Computed values

Compound & Space group & Case & Theory & Computed energy band gap [eV] & experiment \\
\hline
Ag & R-3m & (0001) surface, 14.2 Å film & PW91 & 0.00 & bulk Ag (Fm-3m): band gap 0 eV (a metal, no gap) \\
orthorhombic PtSi & Pnma & (010) surface, 9.0 Å film & LDA & 0.00 & bulk PtSi (B31, Pnma): band gap 0 eV (a metal, no gap) \\
Al$_{2}$NP & R3m & (11-20) face, 6.9 Å film & PBEsol & 1.33 & - \\
NaAgO & F-43m & - & r2SCAN & 0.00 & - \\
Cd$_{2}$HgSSe$_{2}$ & Imm2 & (100) face, 4.3 Å film & HSE06@PBE & 2.39 & - \\
LuY & R-3m & - & PBEsol & 0.00 & - \\
Sb$_{2}$S$_{3}$ & Pnma & 2D sheet, 1 layer & HSE06@PBE & 1.78 & bulk Sb2S3 (Pnma): band gap 1.7 eV (0 K) \\
In$_{2}$SeS & P3m1 & 2D sheet, 2 layers & revPBE+D3(BJ) & 1.29 & - \\
In$_{2}$GaAl$_{3}$As$_{6}$ & Cm & - & r2SCAN & 1.18 & - \\
Al2AsSb & R3m & (11-20) surface, 8.5 Å film & HSE06@PBE & 1.50 & - \\
AlN & - & film with its surfaces parallel to the (11-20) planes, about 8 Å thick & revTPSS & 2.80 & - \\
RhO$_{2}$ & P4$_{2}$/mnm & (110) face, 12.7 Å film & optB88-vdW & 0.00 & - \\
PtBi2 & I4/mmm & - & WC & 0.00 & PtBi2 (Pa-3): band gap 0 eV (a metal, no gap) \\
HfZrGe$_{2}$Si$_{2}$N$_{8}$ & Pm & - & PBE & 2.01 & - \\
BiSb$_{7}$Te$_{12}$ & R3m & 2D sheet, 2 layers & RPBE+D3 & 0.44 & - \\
Fe$_{2}$SnSi & P-6m2 & - & LAK & 0.00 & - \\
Al$_{3}$In$_{9}$S$_{14}$ & Pm & - & HSE06 & 0.00 & - \\
Sc$_{2}$In$_{2}$GaN$_{5}$ & Cm & - & HSE03 & 2.75 & - \\
Cd$_{3}$SeTe$_{2}$ & I-4m2 & (100) face, 4.5 Å film & HSE06@PBE & 2.51 & - \\
RuO2 & P42/mnm & (001) surface, 4.7 Å film & PBE & 0.00 & bulk RuO2 (rutile, P42/mnm): band gap 0 eV (metallic, no gap) \\
AlInN$_{2}$ & R3m & (11-20) face, 6.6 Å film & PBE & 1.06 & Al0.5In0.5N (alloy, wurtzite, P63mc): optical gap 2.56 eV (film, sputtered on sapphire, degenerate n-type 10^20-10^21 cm-3, Burstein-Moss shifted) \\
RhCo & P63/mmc & (10-10) surface, 6.9 Å film & PBE & 0.00 & - \\
Ti$_{2}$N$_{2}$O & Cmc2$_{1}$ & (010) face, 6.0 Å film & PBEsol & 2.17 & - \\
monoclinic Ga$_{2}$O$_{3}$ & - & (100) face, 17.9 Å film & HSE06@PBE & 3.98 & bulk Ga2O3 (β, C2/m): optical gap 4.7 eV (single crystal, (100) face, UV transmission) \\